Simulation summary

zinc-blende GaAs was studied in PET-OMat-S (machine-learned potential), where its Voigt–Reuss–Hill shear modulus equals 38.16 GPa, its Young's modulus E in the Hill approximation equals 94.18 GPa, its elastic stiffness coefficient c11 equals 95.06 GPa, its elastic stiffness coefficient c12 equals 41.03 GPa, its elastic stiffness coefficient c44 equals 48.09 GPa and its Poisson's ratio νH in the Hill approximation equals 0.234. Experimentally, it has a shear modulus of 48.8 GPa (zincblende, isotropic polycrystal average), a Young's modulus of 119 GPa (single crystal), a C11 of 118.8 GPa (single crystal, 298 K, adiabatic), a C12 of 53.7 GPa (single crystal, 298 K), a C44 of 59.5 GPa (298 K) and a Poisson's ratio of 0.23.

Within r2SCAN, ilmenite-type MnGeO3 (at 10 GPa) is found to have an effective mass of electrons of 0.34 m_e.

Zr2S3Se in P3m1 was studied in rSCAN, where its theoretical VBM–CBM gap equals 0.77 eV.

Within PBE, Sn3SiO8 in No. 5 is found to have an effective mass of electrons of 0.29 m_e.

Within r2SCAN, SnSiGe2 in No. 160 (+2.4% uniaxial strain along [0001], other dimensions held) is found to have a density of states within about 0.2 eV of the Fermi energy of 0.038 states/eV per atom.

Within r2SCAN+rVV10, NbMo3Se2Te6 in No. 8 (remark: doubtful: it includes the strain energy of another functional's geometry) is found to have an E_form of -0.44 eV atom⁻¹.

Within rev-vdW-DF2, TaMoSe4 in No. 187 (+3% uniaxial strain along [11-20]) is found to have a density of states within about 0.2 eV of the Fermi energy of 0.440 states/eV per atom.

HfVS4 in No. 115 was studied in PET-OMat-S (machine-learned potential), where its atomic volume equals 18.9 Å^3/atom.

Within PET-OMat-S (machine-learned potential), IrNiSi2 in P4mm is found to have a lowest zone-center optical phonon frequency (negative if imaginary) of 130.6 cm-1.

GeSi3 in R3m (-2% biaxial strain in the (0001) plane) was studied in PBEsol, where its strain perpendicular to the (0001) plane equals 0.930 %.

B1 ScS (+1% biaxial strain in the (001) plane) was studied in r2SCAN, where its density of states within about 0.2 eV of the Fermi energy equals 0.532 states/eV per atom, its mean Fermi speed equals 7.262 10⁵ m/s, its energy relative to the unstrained structure equals 2.692 meV per atom and its ⟨σ∥⟩ (tension positive) equals 2.550 GPa.

Within PBEsol, Ti4CrFe2Pt in No. 160 (remark: doubtful: it includes the strain energy of another functional's geometry) is found to have an E_form of -0.47 eV atom⁻¹.

Ce3ZrO8 in No. 15 was studied in SevenNet-0+D3(BJ) (machine-learned potential), where its atomic volume equals 12.9 Å^3/atom.

CsNaNb2O6 in No. 123 was studied in r2SCAN, where its E_form equals -2.58 eV atom⁻¹.

Within MACE-MPA-0 (machine-learned potential), La5YO9 in No. 156 is found to have a lowest zone-center optical phonon frequency (negative if imaginary) of 47.19 cm-1.

Within r2SCAN+rVV10, VSnSe4 in No. 156 (-3% biaxial strain in the (0001) plane) is found to have a density of states within about 0.2 eV of the Fermi energy of 0.368 states/eV per atom, a DOS spin polarization near EF of 68.66 % and a largest atomic spin magnetic moment of 1.408 Bohr magnetons.

Within MACE-MPA-0 (machine-learned potential), CdO in No. 216 (+1% biaxial strain in the (110) plane) is found to have an atomic volume of 17.2 Å^3/atom. In experiments on unstrained CdO (Fm-3m), the volume is 12.94 Å³/atom (diffraction).

In2GaAlN4 in No. 6 (+2% biaxial strain in the (010) plane) was studied in PBE0@PBE, where its theoretical minimum direct band gap equals 2.207 eV.

Within PBE+rVV10L, PbGeTi2O6 in I4mm is found to have a hole effective mass (harmonic mean over directions) of 0.858 m_e.

NaLiNb2O6 in No. 146 (-3.6% biaxial strain in the (0001) plane, other dimensions held) was studied in GLLB-SC, where its hole effective mass (harmonic mean over directions) equals 2.532 m_e.

LuRu3B2 in No. 191 was studied in r2SCAN, where its atomic volume equals 12.9 Å^3/atom. Experimentally, it has a volume of 12.88 Å³/atom (diffraction).

Within PBE, Nb3AsP2 in No. 8 (Cm order with 42% unlike pairs) is found to have a density of states within about 0.4 eV of the Fermi energy of 0.289 states/eV per atom and a configurational energy relative to the ordered Cm structure containing 25% unlike pairs of 4.143 meV per atom.

Within PBEsol, Pb3SSe2 in C2/m (+3.6% biaxial strain in the (001) plane, other dimensions held) (remark: doubtful: it relaxed to a cell whose proportions differ from the given one's by over 8%) is found to have an energy relative to the unstrained structure of 25.53 meV per atom and a ⟨σ∥⟩ (tension positive) of 3.811 GPa.

PtNiGeSi in No. 6 (at 5 GPa) was studied in SCAN, where its atomic volume equals 13.5 Å^3/atom.

An ultrathin sheet of HfSiTe (+0.5% biaxial strain in its plane) was studied in r2SCAN, where its E_vac − EF equals 4.76 eV.

Within PBE, CrVO4-type PVO4 in No. 63 (remark: not the ground state; without LO-TO splitting) is found to have a highest phonon wavenumber at q = 0 (without LO–TO splitting) of 1019 cm-1.

CdB2CGe in No. 46 (at 9 GPa) was studied in PBE, where its atomic volume equals 12.9 Å^3/atom.

Within LDA, In2GaAlO6 in No. 187 (+1% biaxial strain in the (11-20) plane) (remark: doubtful) is found to have a hole effective mass (harmonic mean over directions) of 1.857 m_e.

Within r2SCAN+rVV10, Cd2AsI in P3m1 is found to have an E_form of -0.39 eV atom⁻¹.

Within r2SCAN, C15 HfCo2 (no spin) (remark: doubtful: it includes the strain energy of another functional's geometry) is found to have an energy difference ΔE relative to the calculation started from ferromagnetic (FM) order of 152.9 meV per Co atom.

Within PBE, CdZnF4 in No. 65 is found to have a theoretical minimum direct band gap of 3.090 eV.

Ta3W2Ru5 in No. 10 (-2% biaxial strain in the (001) plane) was studied in PBE, where its density of states within about 0.2 eV of the Fermi energy equals 0.645 states/eV per atom and its ⟨σ∥⟩ (tension positive) equals -7.569 GPa.